Simulation summary

compound  space group  observed  theory  volume [Å³/atom]
C12H16K2MgN12O16  C2/m  -  r2SCAN+rVV10  9.5
Cs3KAu2H6  P-3m1  -  r2SCAN+rVV10  23.6
TaMo3  P4/nmm  -  DFT-r2SCAN  16.2
C3H5LiO4  P21/c  -  r2SCAN+rVV10  9.1
BiPO4 (bismuth(III) phosphate)  Pmn21  BiPO4 (P21/m): volume = 13.44 Å³/atom (diffraction)  DFT-r2SCAN  13.5
Sr7Au5  C2/m  -  DFT-r2SCAN  35.0
Mn3FeAsP3  Pm  -  DFT-r2SCAN  12.9
K2RuBr6  C2/m  -  r2SCAN+rVV10  29.4
WNi8Ir2  P-1  -  DFT-r2SCAN  11.6
Li4ZnTeO6  C2  -  DFT-r2SCAN  9.3
MnCuAu2  P4/mmm  -  DFT-r2SCAN  15.5
Zr5Sn3Te  P63/mcm  -  DFT-r2SCAN  22.6
NaAcTi2O6  Imm2  -  DFT-r2SCAN  11.9
LaTi2Rh2  I4/mmm  -  DFT-r2SCAN  19.9
Sr3Ca4Mg  P4/mmm  -  DFT-r2SCAN  45.0
Y4InSn3  Pmm2  -  DFT-r2SCAN  27.7
VGe2 (vanadium digermanide)  I4/mmm  -  DFT-r2SCAN  14.5
CePH  P63/mmc  -  DFT-r2SCAN  16.2
Nb5VRu2  I4/mmm  -  DFT-r2SCAN  16.2
C21H14IN  P-1  -  r2SCAN+rVV10  10.7
Ag2Sc2PuS6  C2/m  -  DFT-r2SCAN  22.1
CaLaPd4Si4  P4/mmm  -  DFT-r2SCAN  17.9
Sr3Ce2UP6  C2/m  -  r2SCAN+rVV10  26.4
Nb2WTe4Se2  R3m  -  r2SCAN+rVV10  25.0
Sc2ZrPd  P4/mmm  -  DFT-r2SCAN  20.9
LaAgBr4  C2/m  -  r2SCAN+rVV10  32.1
NaVOF4  P21/c  -  DFT-r2SCAN  13.2
Ba2ErCu3O7  Pmmm  -  DFT-r2SCAN  13.1
RbH2ICl8  P-1  -  r2SCAN+rVV10  27.5
Y6Bi3TeSe2  C2/m  -  r2SCAN+rVV10  28.2
Rh3Zn  Cmmm  -  DFT-r2SCAN  13.6
TmCrB4  Pbam  -  DFT-r2SCAN  9.6